Calculated properties

[SevenNet-l3i5 (machine-learned potential)] AlY6N7 [C2/m]: lowest zone-center optical phonon frequency (negative if imaginary) = -310.5 1/cm
[PET-OMat-S (machine-learned potential)] Pt3CoSi4 [Pm]: lowest zone-center optical phonon frequency (negative if imaginary) = 51.08 1/cm
[vdW-DF] graphite (carbon) [P63/mmc] (remark: doubtful): lowest zone-center optical phonon frequency (negative if imaginary) = -53.33 1/cm
[SevenNet-l3i5 (machine-learned potential)] KLuSn2O6 [Amm2]: lowest zone-center optical phonon frequency (negative if imaginary) = -40.45 1/cm
[PET-MAD-S 1.6 (machine-learned potential)] BiSbTe3, two-dimensional crystal, +2% equibiaxial in-plane strain: lowest zone-center optical phonon frequency (negative if imaginary) = 39.55 1/cm
[DFT (LDA)] SnSi3C4 [P-43m], +1.6% [111] uniaxial strain: lowest zone-center optical phonon frequency (negative if imaginary) = 221.2 1/cm, ⟨ε∞⟩ = 7.886, n∞ (orientational average) = 2.808
[MACE-MPA-0 (machine-learned potential)] TaTiCa2O6 [P4/mmm]: lowest zone-center optical phonon frequency (negative if imaginary) = -84.28 1/cm
[DFT (PBE)] ZrHfC2 [P4/mmm], -1.5% [100] uniaxial strain: lowest zone-center optical phonon frequency (negative if imaginary) = 179.6 1/cm
[SevenNet-0 (machine-learned potential)] PtCo2Si6 [P-3m1]: lowest zone-center optical phonon frequency (negative if imaginary) = 43.21 1/cm
[CHGNet 0.3.0 (machine-learned potential)] NbZrCN [P4/mmm]: lowest zone-center optical phonon frequency (negative if imaginary) = -31.47 1/cm
[DFT (PBE)] AlInSb2 [P-4m2]: lowest zone-center optical phonon frequency (negative if imaginary) = 52.62 1/cm
[PET-OMAD-S (machine-learned potential)] HfO2 [P42/nmc], +1% uniaxial strain along [001]: lowest zone-center optical phonon frequency (negative if imaginary) = 76.63 1/cm
[PET-OMat-S (machine-learned potential)] VMo2N3 [Pmn21]: lowest zone-center optical phonon frequency (negative if imaginary) = 144.7 1/cm
[PET-OMAD-S (machine-learned potential)] Nb3AsP2 [Cm], 42% unlike-species pairs, Cm ordering: lowest zone-center optical phonon frequency (negative if imaginary) = 113.3 1/cm
[r2SCAN+D3(BJ)] AlInCu2O4 [P-3m1]: lowest zone-center optical phonon frequency (negative if imaginary) = 50.88 1/cm
[DFT (PBE)] MoSTe, sheet, -1% biaxial strain in its plane: lowest zone-center optical phonon frequency (negative if imaginary) = 157.5 1/cm
[DFT (r2SCAN)] NiAs-type NbS [P63/mmc], +1% biaxial strain in the (0001) plane: lowest zone-center optical phonon frequency (negative if imaginary) = 146.9 1/cm
[DFT (LDA)] CdZnSSe [P3m1], -2.4% uniaxial strain along [0001], other dimensions held: lowest zone-center optical phonon frequency (negative if imaginary) = 39.20 1/cm
[DFT (PBEsol)] Rb2PdBr4 [P4/mmm], on the lattice of K2PdBr4: lowest zone-center optical phonon frequency (negative if imaginary) = 65.74 1/cm
[SevenNet-l3i5 (machine-learned potential)] CsCl-type RuSc, -3% [110] uniaxial strain: lowest zone-center optical phonon frequency (negative if imaginary) = 154.4 1/cm
[MACE-MPA-0 (machine-learned potential)] HgZnTe2 [R3m], +3.6% biaxial strain in the (11-20) plane, other dimensions held: lowest zone-center optical phonon frequency (negative if imaginary) = 34.36 1/cm
[DFT (PBEsol)] yttrium fluoride [Pm-3m], R32 phase prior to relaxation: lowest zone-center optical phonon frequency (negative if imaginary) = 92.95 1/cm, ⟨ε∞⟩ = 1.984, n∞ (orientational average) = 1.409, birefringence n∥ − n⊥ relative to the optic axis = 0.000 [lab value: YF3 (Pnma): electronic permittivity = 2.397 (along b, 295 K, polarized infrared reflectance), refractive index = 1.46 (at 2500 nm)]
[Stillinger-Weber (force field)] HgZn5S6 [P3m1]: lowest zone-center optical phonon frequency (negative if imaginary) = 32.79 1/cm
[PBE+D3] A-type lutetium oxide [P-3m1], biaxial ε∥ = -0.75%, (0001) plane: lowest zone-center optical phonon frequency (negative if imaginary) = 99.60 1/cm
[DFT (PBEsol)] B2NAs [R3m], in the unit cell of B2NP: lowest zone-center optical phonon frequency (negative if imaginary) = 203.8 1/cm
[DFT (PBE)] SnSi3 [Fmm2], -1.5% biaxial strain in the (010) plane: lowest zone-center optical phonon frequency (negative if imaginary) = 91.55 1/cm
[DFT (r2SCAN)] chalcopyrite cadmium silicon arsenide, biaxial ε∥ = +4.5%, (001) plane: lowest zone-center optical phonon frequency (negative if imaginary) = 51.63 1/cm
[MACE-MPA-0+D3(BJ) (machine-learned potential)] CuPt-ordered GaInP2, under biaxial strain of +1.5% in the (0001) plane, other dimensions fixed: lowest zone-center optical phonon frequency (negative if imaginary) = 67.34 1/cm
[PET-OMat-S (machine-learned potential)] AgLiB2Si2 [P-3m1]: lowest zone-center optical phonon frequency (negative if imaginary) = -66.87 1/cm
[r2SCAN+rVV10] WMoS3Te [P21/m]: lowest zone-center optical phonon frequency (negative if imaginary) = 21.96 1/cm
[MACE-MPA-0 (machine-learned potential)] CoCrSeTe [P3m1]: lowest zone-center optical phonon frequency (negative if imaginary) = 103.5 1/cm
[DFT (PBE)] Al2GaInP4 [P-4m2]: lowest zone-center optical phonon frequency (negative if imaginary) = 70.67 1/cm, ⟨ε∞⟩ = 9.411, n∞ (orientational average) = 3.068